Simulation summary

With DFT (r2SCAN), we obtain for GaAlCu$_{4}$Nb$_{2}$ [P4/mmm, no. 123] a calculated band gap of 0.00 eV. With B3LYP, we obtain for LuYb$_{3}$O$_{4}$Cl$_{4}$ [Pm, no. 6] (remark: 4f levels left out) a calculated band gap of 6.39 eV. With rVV10, we obtain for ZnIr$_{3}$V$_{2}$(101) surface [P4/mmm, no. 123] (10.7 Å thin film) a calculated band gap of 0.00 eV. Calculations on ZnPtRhTi(100) surface [I$\bar{4}$m2, no. 119] (10.0 Å thin film) with hybrid DFT (HSE06) yield a calculated band gap of 0.00 eV. With hybrid DFT (HSE06), we obtain for AlGa$_{3}$BAs$_{5}$(100) surface [Imm2, no. 44] (7.7 Å thin film) a calculated band gap of 1.00 eV. Calculations on AlTl$_{2}$NaF$_{6}$(110) surface [Fm$\bar{3}$m, no. 225] (11.7 Å thin film) with DFT-LDA yield a calculated band gap of 3.94 eV. With hybrid DFT (HSE06), we obtain for InCuAuTi [F$\bar{4}$3m, no. 216] a calculated band gap of 0.00 eV. With vdW-DF-cx, we obtain for the (10-10) surface of TiRhP [P-62m] (21.5 Å film) a calculated band gap of 0.00 eV. Experimentally, bulk Sb2S3 (Pnma) has a band gap of 1.68 eV. With r²SCAN+D3(BJ), we obtain for a 2D slab of stibnite (Sb$_{2}$S$_{3}$) (thickness 1 layer) a calculated band gap of 1.57 eV. Calculations on In$_{3}$P$_{2}$As [P6$_{3}$mc, no. 186] with hybrid DFT (HSE06) yield a calculated band gap of 1.08 eV. Calculations on Co$_{3}$Fe$_{5}$(100) surface [I4/mmm, no. 139] (5.9 Å thin film) with DFT (r2SCAN) yield a calculated band gap of 0.00 eV. With hybrid DFT (HSE06), we obtain for the (001) surface of NbMn4P2 [P42/mnm] (5.4 Å film) a calculated band gap of 0.00 eV. Measurements on NaSbS2 (C2/c) find an optical gap of 1.73 eV (at room temperature, by diffuse reflectance, on a powder). With hybrid DFT (HSE06), we obtain for monoclinic NaSbS$_{2}$(001) surface [C2/c, no. 15] (5.7 Å thin film) a calculated band gap of 1.86 eV. Calculations on a sheet of MnTe2 [P-3m1] (1 layer) with HSEsol yield a calculated band gap of 0.00 eV. With hybrid DFT (HSE06), we obtain for Co$_{5}$W(10$\bar{1}$0) surface [P$\bar{6}$2m, no. 189] (7.5 Å thin film) a calculated band gap of 0.00 eV. With hybrid DFT (HSE06), we obtain for Pd$_{6}$BC [P312, no. 149] a calculated band gap of 0.00 eV. With DFT (r2SCAN), we obtain for the (100) surface of CsTl2NbTe4 [I-42m] (16.4 Å film) a calculated band gap of 1.44 eV. Calculations on Al$_{2}$NiLu(001) surface [Cmcm, no. 63] (16.9 Å thin film) with hybrid DFT (HSE06) yield a calculated band gap of 0.00 eV. With BEEF-vdW, we obtain for NiZrSi$_{2}$(001) surface [Cmcm, no. 63] (9.6 Å thin film) a calculated band gap of 0.00 eV. Calculations on a (101)-oriented film of Mn$_{2}$WTa$_{3}$ (parent-cubic {310} orientation, thickness of about 12 Å, with replacement of the outermost manganese by cobalt) with HISS yield a calculated band gap of 0.00 eV. Calculations on MgAs$_{4}$ [P2$_{1}$/c, no. 14] with WC yield a calculated band gap of 0.00 eV. Experiment gives GeTe2 (phase not stated) an optical gap of 0.81 eV (film, annealed at 120 °C, partly crystallised, Tauc plot). Calculations on GeTe$_{2}$ [C2/c, no. 15] with DFT (r2SCAN) (remark: doubtful: the gap is so narrow that the bands may be crossed or inverted) yield a calculated band gap of 0.04 eV. With HISS+SOC, we obtain for Cu2AlBSe4 [I-4] a calculated band gap of 3.02 eV. Calculations on CuBaBSe$_{3}$(001) surface [C2/m, no. 12] (14.1 Å thin film) with HISS+SOC yield a calculated band gap of 2.15 eV.